We ran PBEsol on TiMoRu3Ni3 [P4mm] and found that its V/N is 12.7 Å^3/atom.
We ran SevenNet-0 (machine-learned potential) on AlAg [P-6m2] (+2% (0001) biaxial strain) and found that its V/N is 17.3 Å^3/atom. Experimentally, unstrained AlAg (R-3m) has a volume of 17.18 Å³/atom (diffraction).
We ran PET-MAD-S 1.6 (machine-learned potential) on Nb3ZrSi4 [Pmm2] and found that its V/N is 16.6 Å^3/atom.
We ran EAM (force field) on Cu2Ag3Co [P4mm] (4.5 GPa) and found that its V/N is 14.1 Å^3/atom.
We ran PET-OMAD-S+D3(BJ) (machine-learned potential) on W2Se3S [Cm] (+1.6% (001) biaxial strain) and found that its V/N is 18.7 Å^3/atom.
We ran PET-MAD-S 1.6 (machine-learned potential) on Nb4CN3 [Pmn21] and found that its V/N is 10.9 Å^3/atom.
When BiNaTe2 [P3m1] is calculated with PBE, the V/N is 41.9 Å^3/atom.
When ZrSrAs2 [R-3m] is calculated with PBE, the V/N is 25.4 Å^3/atom.
We ran PET-OMat-S (machine-learned potential) on Mn4LiO8 [R-3m] (-1% strain applied along the [0001] axis) and found that its V/N is 11.4 Å^3/atom. When unstrained Mn4LiO8 (P213) is measured, the volume is 10.42 Å³/atom (293 K, diffraction).
When CdS [P63mc] (-1.5% strain applied along the [0001] axis) is calculated with Stillinger-Weber (force field), the V/N is 24.6 Å^3/atom. Experimentally, unstrained CdS (F-43m) has a volume of 24.81 Å³/atom (diffraction).
When AlGaN2 [R-3m] (-1% (0001) biaxial strain) is calculated with LDA, the V/N is 8.6 Å^3/atom.
When Sn3GeO8 [C2/m] is calculated with PBEsol, the V/N is 11.5 Å^3/atom.
We ran LDA on LiSbTe2 [R-3m] and found that its V/N is 27.1 Å^3/atom.
We ran r2SCAN on Sn3Ge2SiN8 [Pm] (-1% (001) biaxial strain) and found that its V/N is 14.0 Å^3/atom.
When Sc2HfO5 [Cmc21] (-3.6% uniaxial strain along [100]) is calculated with PBEsol, the V/N is 13.1 Å^3/atom.
We ran PET-MAD-S 1.6 (machine-learned potential) on TiWTa4C6 [C2/m] and found that its V/N is 10.8 Å^3/atom.
We ran PET-OMAD-S (machine-learned potential) on Rb2Ge2Cl3Br3 [P-4m2] and found that its V/N is 30.0 Å^3/atom.
When Mg2ZrSnO6 [Fm-3m] is calculated with LDA, the V/N is 12.6 Å^3/atom.
We ran PBEsol on ZrHfSi2O8 [I-4] (+1% strain applied along the [001] axis) and found that its V/N is 9.8 Å^3/atom.
When MgSiO3 [R3m] is calculated with LDA, the V/N is 10.1 Å^3/atom. In the lab, MgSiO3 (Pbca) shows a volume of 10.42 Å³/atom (diffraction).
When ReMgSr2O6 [Fm-3m] is calculated with PBE, the V/N is 12.6 Å^3/atom. Experiment gives ReMgSr2O6 (I4/mmm) a volume of 12.30 Å³/atom (diffraction).
When YNaF4 [R-3m] is calculated with rVV10, the V/N is 14.0 Å^3/atom.
We ran r2SCAN on MoVNbO8 [Cm] and found that its V/N is 13.4 Å^3/atom.
We ran r2SCAN on Al2CuRu [Cmme] (-1.2% strain applied along the [100] axis) and found that its V/N is 13.1 Å^3/atom.
When PbMgO2 [P4mm] (3 GPa) is calculated with SevenNet-0 (machine-learned potential), the V/N is 16.4 Å^3/atom.
When GeTiO3 [R-3] (-3% (0001) biaxial strain) is calculated with rev-vdW-DF2, the V/N is 13.7 Å^3/atom.
We ran PET-MAD-S 1.6 (machine-learned potential) on Nb3Hf5C8 [P4/mmm] and found that its V/N is 12.0 Å^3/atom.
We ran PET-OMAD-S (machine-learned potential) on Al6Cu2Ru [I4/mmm] and found that its V/N is 16.0 Å^3/atom.
We ran PW91 on PbFCl-type LaOI and found that its V/N is 29.7 Å^3/atom. In the lab, it shows a volume of 26.12 Å³/atom (diffraction).
When CdCl2-type NiCl2 (-1% (0001) biaxial strain) is calculated with rev-vdW-DF2, the V/N is 19.2 Å^3/atom. In the lab, unstrained NiCl2 (R-3m) shows a volume of 20.31 Å³/atom (diffraction).
When 2H-WTe2 [P63/mmc] is calculated with LDA, the V/N is 23.9 Å^3/atom.
We ran PBE on V3Ti3C2N4 [C2/m] (-1.2% (001) biaxial strain) and found that its V/N is 9.2 Å^3/atom.